First-principles data

Within DFT (PBEsol), α-cadmium sulfate is found to have an atomic volume of 12.3 Å^3/atom. Measurements on it find a volume of 12.12 Å³/atom (diffraction).

Within DFT-LDA, a freestanding sheet of tantalum disulfide (space group R-3m) (4-layer-thick film) is found to have a vacuum work function of 5.32 eV. In experiments on TaS2 (P63/mmc), the work function is 5.6 eV.

A neutral Zr vacancy (VZr) (site 2 of 4) in Hf4Zr4C3N5 (space group P1) (32-atom cell, μi = μi(pure element)) was studied in MACE-MPA-0 (machine-learned potential), where its defect formation energy equals 4.31 eV.

Within DFT (PBE), the (100) surface of BaSi (space group Cmcm) (10.1 Å film) is found to have an E_surf of 0.74 J m⁻².

NiCuAl2 (space group P4/mmm) was studied in DFT (PBE), where its bulk elastic modulus equals 138 GPa.

In4N3As (space group Cm) was studied in PET-OMAD-S (machine-learned potential), where its heat of formation equals 0.12 eV/atom.

Within PBE+D4, the indium phosphide(110) surface (t_film = 18.7 Å) is found to have a computed minimum vertical band gap of 1.001 eV. Experimentally, bulk InP (F-43m) has a band gap of 1.34 eV (298 K).

ordered Hg0.5Zn0.5F2 (space group Cmmm) was studied in PBE0@PBE, where its computed minimum vertical band gap equals 4.354 eV.

A freestanding sheet of germanium diselenide (space group P-3m1) (4-layer-thick film) was studied in PBE+D3(BJ), where its DOS near EF (about ±0.2 eV) equals 0.272 states/eV per atom.

Neutral C on the Ge site (CGe) in Si2CGe (space group P-4m2) (32-atom cell, μi = μi(pure element)) was studied in DFT (PBEsol) (remark: doubtful: it includes the strain energy of another functional's geometry), where its defect formation energy equals -0.21 eV.

Within DFT (PBEsol), the (10-10) surface plane of silver subfluoride (Ag2F) (t_film = 12.7 Å) is found to have an E_surf of 0.71 J m⁻².

Within r2SCAN+D4, Au3CuIn2 (space group P4mm) is found to have a computed VBM–CBM gap of 0.00 eV.